Computed values

CuLiMgSi2 (No. 119) / r2SCAN / cell volume per atom: 15.4 Å³/atom
Ni2SiZr (No. 194) / r2SCAN / formation enthalpy: -0.76 eV/atom
Au2Nb (No. 191) / r2SCAN / cell volume per atom: 17.2 Å³/atom
Sc2Zr3S7 (P-1) / PBEsol / formation enthalpy: -1.83 eV/atom
double perovskite barium calcium tungstate (No. 225) / r2SCAN / net magnetization: 0.00 Bohr magnetons per atom
As4Ba2In2Mg (No. 21) / HSE06 / calculated Eg: 0.81 eV
BCsN2Na2 (No. 139) / r2SCAN / cell volume per atom: 16.6 Å³/atom
Ca2GaMgN3 (No. 8) / r2SCAN (remark: without LO-TO splitting) / top zone-centre optical mode: 661 cm⁻¹
LaI5 (P21212) / r2SCAN+rVV10 / splitting between the top two valence bands at the VBM: 0.22 eV / closest approach in energy of the next band to the lowest conduction band in the vicinity of the CBM: 0.91 eV / minimum splitting between the top two valence bands near the VBM: 0.08 eV / abs(Ec↑ − Ec↓): 0.00 eV / depth of the highest opposite-spin valence state below the valence band maximum: 0.00 eV / electron effective mass averaged in the layer plane: 0.78 m₀
cesium metaborate (No. 167) / r2SCAN+rVV10 / cell volume per atom: 18.2 Å³/atom; vs expt.: volume 18.71 Å³/atom (diffraction)
PbTeTh (No. 139) / r2SCAN / electron-phonon resistivity at 300 K: 13.3 μΩ·cm
NaAlSnS4 (I-4), no spin / r2SCAN / formation enthalpy: -0.99 eV/atom
Hf2OsPdSb2 (No. 115), temperature: 300 / PET-OMAD, anharmonic (SCPH), static frequency at 300 K, on a structure that the potential relaxed and DFT didn't / static frequency of the lowest-lying zone-centre optic mode at 300 K by SCPH with a machine-learning interatomic potential: 102 cm⁻¹
BaCoH8Mg2 (No. 47) / r2SCAN / formation enthalpy: -0.37 eV/atom
zinc hydrogen sulfate (No. 14) / HSE06 / calculated Eg: 7.12 eV
NaCl-type magnesium selenide / HSE06 / cell volume per atom: 20.4 Å³/atom